Simulation summary

We ran r2SCAN meta-GGA on Cu1 In1 Ir1 Zr1 [#216] and found that its average volume per atom is 17.0 Å³ per atom.

We ran DFT (PBEsol) on Pb1 Se1 Te1 Zn1 [#10] and found that its average volume per atom is 25.5 Å³ per atom.

When Cu1 Hf1 Sn1 [#189] is calculated with r2SCAN meta-GGA, the average volume per atom is 18.4 Å³ per atom.

When Ba6Bi3N2 [I4/mmm] is calculated with HSE06 hybrid DFT (remark: doubtful: it relaxed to a cell whose proportions differ from the given one's by over 8%), the average volume per atom is 37.6 Å³ per atom.

When In1 Lu5 N6 [#12] is calculated with r2SCAN meta-GGA, the average volume per atom is 13.2 Å³ per atom.

Experimentally, Fe3 Sn1 (P63/mmc) has a volume of 13.98 Å³/atom (diffraction). We ran HSE06 hybrid DFT on Fe3 Sn1 [#221] (remark: doubtful) and found that its average volume per atom is 14.5 Å³ per atom.

We ran r2SCAN meta-GGA on As1 Ga1 In6 P2 Sb4 [#8] and found that its average volume per atom is 30.3 Å³ per atom.

We ran DFT (PBEsol) on Au1 Cu5 Pt4 [#123] and found that its average volume per atom is 13.4 Å³ per atom.